Calculated properties

Q: What does r²SCAN give for Al₄CuIrBa₂ (Amm2)?
A: The mean atomic volume is 23.9 Å^3/atom.

Q: What does r²SCAN give for In₄CuNi₂ (R3̄m) (lattice fixed to that of Ni₂AuIn₄)?
A: The elastic stiffness constant C33 is 88.14 GPa, the elastic stiffness constant C44 is 32.00 GPa, the polycrystalline Poisson's ratio ν (Hill average) is 0.352, the longitudinal wave velocity of the polycrystalline aggregate is 3.538 km s⁻¹, the polycrystalline transverse sound velocity is 1.692 km s⁻¹ and the Debye characteristic temperature from elastic data is 209.8 K.

Q: What does HSE06 give for Hf₃Pb₂CaO₉ (Cmmm) (remark: doubtful: the k-points may have missed a band edge, or a crossing of bands)?
A: The theoretical E_g is 4.26 eV.

Task: estimate the r²SCAN result for WZrN₂ (P6̄) ((0001) plane strained biaxially by -2%).
Answer: perpendicular strain ε_⊥ along the (0001) normal 1.147 %

Q: What does LDA (VWN) give for In₂CuAu₃ (P3m1)?
A: The DOS within ~0.2 eV of E_F is 0.332 states/eV per atom.

Task: estimate the AM05 result for Au₃LaO₄ (Pm3̄n).
Answer: mean atomic volume 14.4 Å^3/atom

Q: What does HSE06 give for CuCsF₆ (R3̄)?
A: The mean atomic volume is 18.0 Å^3/atom.

Task: estimate the r²SCAN result for HgSnPb₂Te₄ (Cmmm).
Answer: DOS within ~0.2 eV of E_F 0.259 states/eV per atom

Task: estimate the HSE06 result for Cu₃SrO₄ (Cmmm) (remark: doubtful).
Answer: largest atomic spin magnetic moment 0.651 μB

Q: What does r²SCAN give for Sn₃CuAgAu₇ (Imm2)?
A: The mean atomic volume is 18.5 Å^3/atom.

Task: estimate the r2SCAN+rVV10 result for PtIr2NiGe4 (Pm).
Answer: DOS within ~0.2 eV of E_F 0.191 states/eV per atom

Q: What does LDA give for C₇H₇ClO₄ (P1̄) (under 0.5 GPa pressure) (remark: doubtful)?
A: The electron effective mass is 6.78 m₀.

Task: estimate the PBEsol result for Mg₂Sr₂SiGe (P2₁/m).
Answer: mean atomic volume 25.4 Å^3/atom

Task: estimate the PBEsol result for Au₂MgSiS₂Se₂ (C2) (remark: without LO-TO splitting).
Answer: maximum zone-center phonon frequency (no LO-TO splitting) 482 cm⁻¹

Q: What does SCAN+rVV10 give for Hg₂Cd₂KSb₃ (R3̄m) (remark: doubtful: it includes the strain energy of another functional's geometry)?
A: The formation energy per atom is -0.16 eV atom⁻¹.

Q: What does HSE06 give for ScInB₂N₄ (I4̄2m)?
A: The theoretical E_g is 3.33 eV.

Task: estimate the r²SCAN result for VRe (P21/m).
Answer: DOS within ~0.2 eV of E_F 0.528 states/eV per atom and mean Fermi speed 5.582 10⁵ m/s

Q: What does AM05 give for OsNb₃ (P4/mmm)?
A: The DOS within ~0.2 eV of E_F is 0.490 states/eV per atom and the mean Fermi speed is 6.027 10⁵ m/s.

Q: What does HSE06 give for ZrMgTe₂ (P6₃/mmc) (under 1 GPa pressure)?
A: The (V − V_0)/V_0 is -1.377 %.

Q: What does PBEsol give for BeAg2PbTe4 (Ama2)?
A: The DOS within ~0.4 eV of E_F is 0.434 states/eV per atom.

Task: estimate the r²SCAN result for niobium monosulfide (P4/nmm).
Answer: formation energy per atom -0.92 eV atom⁻¹

Task: estimate the optB86b-vdW result for scandium oxychloride (C2/m).
Answer: theoretical E_g 3.97 eV

Task: estimate the BLYP result for HfMn2P2 (I4/mmm).
Answer: DOS within ~0.2 eV of E_F 0.712 states/eV per atom

Q: What does rev-vdW-DF2 give for HfPt2S6 (P-31m)?
A: The minimum optical phonon frequency ω_min at the Γ point (imaginary modes negative) is -59.47 cm⁻¹.

Q: What does PBEsol give for inverse Heusler CoFe₂Ge ((110) plane strained biaxially by +2%)?
A: The theoretical E_g is 0.00 eV.

Q: What does PBEsol give for RbCsBr₂Cl₄ (R3̄m)?
A: The electron effective mass is 0.95 m₀.

Q: What does PBEsol give for AgGdSe₂ (I4₁md) (under 6 GPa pressure)?
A: The (V − V_0)/V_0 is -9.549 %.

Experimentally, unstrained Lu2S3 (R-3c) has a band gap of 3.2 eV.
Task: estimate the r²SCAN result for lutetium sulfide (Pnma) (uniaxial [001] strain of -2%).
Answer: theoretical E_g 0.97 eV

Task: estimate the PET-OMAD-S (machine-learned potential) result for CoCuAl2 (I4/mmm) (-1% uniaxial strain along [110]).
Answer: mean atomic volume 12.0 Å^3/atom

Q: What does PBEsol give for UCuP2 (I4/mmm)?
A: The mean atomic volume is 15.8 Å^3/atom.

Task: estimate the BLYP result for monoclinic barium bismuthate (C2/m) (+1.8% shear, axes [010] and [100]).
Answer: DOS within ~0.2 eV of E_F 0.151 states/eV per atom, E_strain 0.696 meV per atom and shearing stress (τ) 0.635 GPa

As measured, Te (P3121) has a band gap of 0.33 eV (0 K).
Task: estimate the TASK result for tellurium (R3̄).
Answer: theoretical direct band gap 1.541 eV